Simulation summary

[HSE06] Pb4SSeTe2, sheet: calculated bandgap = 0.8 eV
[PET-OMAD-S (machine-learned potential)] hafnium tantalum carbide HfTa₂C₃ (C2/m): mean atomic volume = 11 Å³/atom
[r2SCAN] HfZr2TiO8 (P2/m), -1% biaxial strain in the (001) plane: mean atomic volume = 12 Å³/atom
[rev-vdW-DF2] Al₃B₅N₈ (Imm2), at 4.5 GPa: mean atomic volume = 9 Å³/atom
[PBEsol] ordered Cd₀.₂₅Zn₀.₇₅O (P3m1), (0001) plane strained biaxially by -0.75%: mean atomic volume = 13 Å³/atom
[PBE0@PBE] CsICl2 (R-3m), +4.5% shear strain between [0001] and [1-100]: calculated minimum direct band gap = 4.346 eV
[PBEsol] intermetallic PtCd₂Zn (P4/mmm), uniaxially strained by -2% along [001]: density of states within about 0.2 eV of the Fermi energy = 0.341 states/eV per atom, mean Fermi velocity ⟨vF⟩ = 9.700 10⁵ m/s
[MACE-MPA-0 (machine-learned potential)] ScBP₂ (Cm): bulk modulus K = 75 GPa
[PBEsol] B2 ruthenium aluminide (Pm3̄m), (111) plane strained biaxially by -0.5%: mean atomic volume = 13 Å³/atom; vs experiment: unstrained RuAl (Pm-3m): volume = 13.39 Å³/atom (diffraction)
[LDA] potassium (K) (Fm3̄m): density of states within about 0.2 eV of the Fermi energy = 0.726 states/eV per atom, mean Fermi velocity ⟨vF⟩ = 8.053 10⁵ m/s, intraband plasma frequency ωp (isotropic average) = 4.165 eV, direction-averaged ρλ = 22.36 10⁻¹⁶ Ω m²; vs experiment: K (Im-3m): plasma energy = 3.94 eV (from optical plasma edge, core polarisation neglected)
[PBEsol] C3GeSi6 (R3m): density of states within about 0.2 eV of the Fermi energy = 0.178 states/eV per atom
[PBE] intermetallic RuCoSn₂ (P2₁), (010) plane strained biaxially by -0.5%: length of lattice vector a = 5.095 Å, lattice parameter b = 5.170 Å, lattice parameter c = 5.119 Å, density = 9.788 g/cm³, average nearest-neighbour interatomic distance = 2.632 Å, shortest center-to-vertex distance in the Ru coordination polyhedron = 2.643 Å
[r2SCAN+rVV10] ZrPtSe4 (P2/m): hole effective mass (harmonic mean over directions) = 0.363 m0, G_Hill = 20.09 GPa, Hill Young's modulus EH = 50.68 GPa, Poisson's ratio (Hill) = 0.262
[HSEsol] CaCoSi₂O₆ pyroxene, non-spin-polarized (remark: doubtful: it includes the strain energy of another functional's geometry): total energy with respect to the ferromagnetically initialised solution = 2432 meV per Co atom
[PBE] Ga7AlAs8 (Cm), -2% biaxial strain in the (100) plane: electron band mass = 0.03 m0
[r2SCAN] barium titanium tin oxide Ba₂TiSnO₆ (P4/mmm), uniaxial strain ∥ [110]: +4.5%, transverse dimensions constant (remark: doubtful): electron band mass = 0.77 m0
[HSEsol] bismuth ruthenium scandium oxide Bi₂RuScO₆ (P4/mmm), at 8 GPa: maximum spin magnetic moment on a single atom = 0.761 μ_B
[PBEsol] Y4Sc3InN8 (P2/m): mean atomic volume = 13 Å³/atom
[PBEsol] orthorhombic tridymite (silica) (C222₁), uniaxially strained by +1.5% along [010]: length of lattice vector a = 4.998 Å, lattice parameter b = 8.973 Å, density = 2.146 g/cm³, average nearest-neighbour interatomic distance = 1.614 Å, shortest center-to-vertex distance in the Si coordination polyhedron = 1.609 Å, distance from Si to its farthest first-shell neighbor = 1.620 Å; vs experiment: SiO2 (C2221): a = 5.034, b = 8.755, c = 8.212 Å (diffraction, on the paper's own axes); unstrained SiO2 (α-tridymite, C2221): density = 2.26 g/cm³
[RPBE] intermetallic RuNi (P3m1): calculated bandgap = 0.0 eV
[PBEsol] ZrNbCN (R3m), +3% uniaxial strain along [11-20], other dimensions held: density of states within about 0.2 eV of the Fermi energy = 0.344 states/eV per atom, mean Fermi velocity ⟨vF⟩ = 6.490 10⁵ m/s, strain energy = 15.37 meV/atom, uniaxial stress (+ tensile, − compressive) = 14.12 GPa
[PET-MAD-S 1.6 (machine-learned potential)] intermetallic AgCuCoSn (Pmm2), shear strain of +4.5% between the [010] and [100] directions: strain energy = 4.333 meV/atom, shear stress σs = 2.068 GPa
[PBEsol] LaSbSc2O6 (R32): electron band mass = 0.45 m0
[GW (G0W0@PBEsol)] half-Heusler TiCoSb (F-43m), -3% biaxial strain in the (111) plane, other dimensions held: calculated minimum direct band gap = 2.241 eV